First-principles data

r2SCAN+SOC gives HfVAl2 (P4/mmm) an average volume per atom of 16 Å^3/atom.
vdW-DF3-opt1 gives Ge (I4/mmm, tetragonal) an average volume per atom of 18 Å^3/atom. Experimentally, Ge (Fd-3m) has a volume of 22.64 Å³/atom (298 K, diffraction).
DFT (PBEsol) gives Fr2AgCl5 (P4/mmm, tetragonal) (remark: without LO-TO splitting) a highest-frequency Γ mode without LO–TO splitting of 278 1/cm.
HSE06 hybrid DFT gives Pb2Cd2S3Te (Cm, monoclinic) (+1.6% uniaxial strain along [010]) an a-axis length of 13.54 Å, a b-axis length of 4.102 Å, a unit-cell edge length c of 7.639 Å, a mass per unit volume of 6.793 g/cc, a mean nearest-neighbour distance of 2.729 Å and a shortest Te–neighbor distance in the first coordination shell of 2.887 Å.
Tersoff (force field) gives ordered Si0.5Ge0.5 (Amm2, orthorhombic) (+1.5% shear strain between [100] and [001]) an elastic strain energy of 1.032 meV per atom and a shear stress component of 1.029 GPa.
rVV10 predicts that SnGeSeTe (P21/m, monoclinic) (remark: without LO-TO splitting) has a highest-frequency Γ mode without LO–TO splitting of 187 1/cm.
DFT (PBEsol) predicts that YCo2Si2 (I4/mmm, tetragonal) has a bulk resistivity × MFP, c direction of 10.61 10⁻¹⁶ Ω m².
DFT (PBEsol) predicts that InGa2Sb3 (I-4m2, tetragonal) has a G_VRH of 26.29 GPa, a Hill Young's modulus EH of 66.72 GPa, a C11 of 87.05 GPa, a C12 of 20.86 GPa, a C13 of 35.90 GPa and a C33 of 73.64 GPa.
r2SCAN meta-GGA predicts that YTaN2O (Ima2, orthorhombic) has an electron effective mass m* of 0.52 m_e.
r2SCAN meta-GGA predicts that ordered AlP0.5Sb0.5 (R3m, rhombohedral) (on the lattice of Ga2PSb) (remark: without LO-TO splitting) has a highest-frequency Γ mode without LO–TO splitting of 443 1/cm.
HSE06+D3(BJ) gives P2Se (P21/m) a formation energy of 0.0 eV per atom.
DFT-LDA predicts that YScSeS (Pm) has a DOS within ~0.4 eV of EF of 0.447 states/eV per atom.